Calculated properties

Q: What does r2SCAN+rVV10 give for BiGeTe3 (space group P-31m)?
A: The atomic volume is 34 Å³/atom.

Q: What does r2SCAN+rVV10 give for VSe3 (space group P21/m)?
A: The atomic volume is 22 Å³/atom.

Task: estimate the r²SCAN result for BaIr(PO4)2 (space group C2/m).
Answer: atomic volume 14 Å³/atom

Q: What does r²SCAN give for La2HfO5 (space group Pnma)?
A: The atomic volume is 16 Å³/atom.

Q: What does r²SCAN give for F1 Ho1 Mo1 O4 (space group P21/c)?
A: The atomic volume is 14 Å³/atom.

Task: estimate the r²SCAN result for Ca1 O6 Sr1 Ti2 (space group Pmc21).
Answer: atomic volume 12 Å³/atom

Task: estimate the r²SCAN result for dihafnium nitride (Hf2N) (space group P-3m1).
Answer: atomic volume 16 Å³/atom

Q: What does r2SCAN+rVV10 give for RbLiCl2 (space group Cmcm)?
A: The atomic volume is 26 Å³/atom.

Task: estimate the r2SCAN+U result for Ca1 F6 Ni1 (space group R-3).
Answer: atomic volume 13 Å³/atom

Task: estimate the r2SCAN+U result for Co1 Cr1 Fe1 O4 (space group Imma).
Answer: atomic volume 10 Å³/atom

Experimentally, MgTa2O6 (P42/mnm) has a volume of 11.38 Å³/atom (diffraction).
Task: estimate the r²SCAN result for magnesium tantalate (MgTa2O6) (space group P321).
Answer: atomic volume 11 Å³/atom

Q: What does r2SCAN+rVV10 give for InTe2Se (space group P21/m)?
A: The atomic volume is 30 Å³/atom.

Task: estimate the r²SCAN result for Nb3 O24 Sc11 (space group P1).
Answer: atomic volume 11 Å³/atom

In experiments on ScB2 (P6/mmm), the volume is 10.08 Å³/atom (diffraction).
Task: estimate the r²SCAN result for AlB2-type scandium diboride (space group P6/mmm).
Answer: atomic volume 10 Å³/atom

Q: What does r²SCAN give for Na3VO4·3H2O (space group R3)?
A: The atomic volume is 9 Å³/atom.

Task: estimate the r²SCAN result for Ca2 O7 Ru2 (space group Ima2).
Answer: atomic volume 12 Å³/atom

Experiment gives Li2GeF6 (P321) a volume of 10.48 Å³/atom (diffraction).
Q: What does r²SCAN give for trirutile-type lithium hexafluorogermanate?
A: The atomic volume is 10 Å³/atom.

Q: What does r²SCAN give for P1 Se1 Th1 (space group P4/nmm)?
A: The atomic volume is 23 Å³/atom.

Task: estimate the r²SCAN result for AgSnF5 (space group C2/c).
Answer: atomic volume 16 Å³/atom

Q: What does r²SCAN give for BiSc(BO3)2 (space group R-3)?
A: The atomic volume is 11 Å³/atom.

Q: What does r2SCAN+rVV10 give for Gd1 S2 Tl1 (space group R-3m)?
A: The atomic volume is 26 Å³/atom.

Q: What does r²SCAN give for H1 Se1 Y1 (space group P-6m2)?
A: The atomic volume is 17 Å³/atom.

Q: What does r²SCAN give for Ag3 F7 Si1 (space group Cm)?
A: The atomic volume is 13 Å³/atom.

Q: What does r2SCAN+rVV10 give for Cd2 S1 Se1 (space group I-42d)?
A: The atomic volume is 27 Å³/atom.